Ni₇Ge (space group No. 225); r2SCAN+rVV10; atomic volume 10.7 Å³/atom
Cu₂LiKSe₂ (space group No. 12); MACE-MPA-0 (machine-learned potential); atomic volume 20.1 Å³/atom
In₄NPAs₂ (space group No. 160), +1% uniaxial strain along [1-100]; DFT-PBEsol; atomic volume 24.2 Å³/atom
SrTiO3 (space group R-3), +1.5% biaxial strain in the (10-10) plane; PET-OMAD-S+D3(BJ) (machine-learned potential); atomic volume 12.9 Å³/atom; vs expt.: unstrained SrTiO3 (Pm-3m): volume 11.91 Å³/atom (diffraction)
Sc2AlIn3Se6 (space group Cm); BEEF-vdW (remark: doubtful: the cells may differ in a second way, such as a distortion that only some of them made, so their differences needn't come from the stated change); atomic volume 26.4 Å³/atom
Ru₆TiW (space group No. 187); DFT-PBEsol; atomic volume 13.8 Å³/atom
ZnPt (space group No. 129); PET-MAD-S 1.6 (machine-learned potential); atomic volume 14.7 Å³/atom; vs expt.: ZnPt (P4/mmm): volume 14.40 Å³/atom (diffraction)
Co₂FeScC (space group No. 123); rev-vdW-DF2; atomic volume 10.9 Å³/atom
Ba₄N₂HBr (space group No. 166), -1.5% biaxial strain in the (0001) plane; PET-OMat-S (machine-learned potential); atomic volume 26.9 Å³/atom
Sn₂Rh (space group No. 140); SevenNet-0 (machine-learned potential); atomic volume 20.4 Å³/atom; vs expt.: volume 19.37 Å³/atom (diffraction)
ordered Mg₀.₅Zn₀.₅S (space group No. 166); DFT-PBEsol; atomic volume 22.5 Å³/atom
Si2GeSn (space group P3m1), -2% biaxial strain in the (10-10) plane; DFT-r2SCAN; atomic volume 23.4 Å³/atom
AuS (space group No. 12), -0.75% biaxial strain in the (100) plane; HSE06+D3; atomic volume 22.5 Å³/atom
B31 NiSi, +2.25% uniaxial strain along [010]; DFT-r2SCAN; atomic volume 11.9 Å³/atom; vs expt.: unstrained NiSi (Pnma): volume 12.15 Å³/atom (diffraction)
Hf2TiS3Se3 (space group R3); r2SCAN+rVV10; atomic volume 22.8 Å³/atom
stishovite (SiO₂) (space group No. 136); TM; atomic volume 7.9 Å³/atom; vs expt.: volume 7.79 Å³/atom (diffraction)
Fe4PdPt3 (space group I4/mmm); r2SCAN+rVV10; atomic volume 13.7 Å³/atom
In₃SbTe₂ (space group No. 71), at 1.5 GPa; HISS+SOC; atomic volume 28.1 Å³/atom
Ga₄N₂PAs (space group No. 6); DFT-HSE06; atomic volume 16.2 Å³/atom
TiAg₂BeS₄ (space group No. 121); PET-OMat-S (machine-learned potential); atomic volume 20.5 Å³/atom
Ca2ZnNi2 (space group Immm); DFT-r2SCAN; atomic volume 18.9 Å³/atom
ordered Sc₀.₅In₀.₅N (space group No. 38); PET-OMAD-S (machine-learned potential); atomic volume 11.9 Å³/atom
cubic BN, +1% uniaxial strain along [001]; DFT-PBEsol; atomic volume 5.9 Å³/atom; vs expt.: unstrained BN (F-43m): volume 5.91 Å³/atom (diffraction)
LaAgIn2 (space group R3m); DFT-r2SCAN; atomic volume 25.1 Å³/atom